DFT results

At the r²SCANh level, rock-salt SrSe (space group Fm-3m) shows an elastic stiffness coefficient c33 of 105 GPa, an elastic stiffness coefficient c44 of 23.3 GPa and an elastic stiffness coefficient c66 of 23.3 GPa.
According to r2SCAN meta-GGA, LiYF4 (space group I41/a) has an elastic stiffness coefficient c33 of 173 GPa, an elastic stiffness coefficient c44 of 41.8 GPa and an elastic stiffness coefficient c66 of 23.1 GPa. As measured, it has a C33 of 156 GPa (ultrasonic), a C44 of 40.9 GPa (tetragonal, single crystal, 298 K) and a C66 of 17.7 GPa (single crystal).
According to PBE+D3, 413 MAX phase AlTi4N3 has an elastic stiffness coefficient c33 of 393 GPa, an elastic stiffness coefficient c44 of 175 GPa and an elastic stiffness coefficient c66 of 162 GPa.
At the BLYP level, fluorite CaF2 shows an elastic stiffness coefficient c33 of 151 GPa, an elastic stiffness coefficient c44 of 27.8 GPa and an elastic stiffness coefficient c66 of 27.8 GPa. Measurements on it find a C44 of 33.7 GPa (cubic, single crystal) and a C66 of 33.8 GPa (fluorite, single crystal).
At the BEEF-vdW level, otavite (CdCO3) shows an elastic stiffness coefficient c33 of 90.3 GPa, an elastic stiffness coefficient c44 of 29.1 GPa and an elastic stiffness coefficient c66 of 40.7 GPa.
According to rVV10, skutterudite IrAs3 has an elastic stiffness coefficient c33 of 231 GPa, an elastic stiffness coefficient c44 of 73.7 GPa and an elastic stiffness coefficient c66 of 73.7 GPa.
At the optB86b-vdW level, orthorhombic perovskite SmScO3 shows an elastic stiffness coefficient c33 of 284 GPa, an elastic stiffness coefficient c44 of 85.1 GPa and an elastic stiffness coefficient c66 of 104 GPa.
According to revPBE, MnB4 (space group P21/c) has an elastic stiffness coefficient c33 of 518 GPa, an elastic stiffness coefficient c44 of 231 GPa and an elastic stiffness coefficient c66 of 225 GPa.